Q: What does Stillinger-Weber (force field) give for β-mercury(II) sulfide (-1% uniaxial strain parallel to [001]) (remark: without LO-TO splitting)?
A: The maximum zone-center phonon frequency (no LO-TO splitting) is 350 cm^-1.
When HgS (F-43m) is measured, the highest zone-centre phonon is 177 cm⁻¹ (film, optical spectra).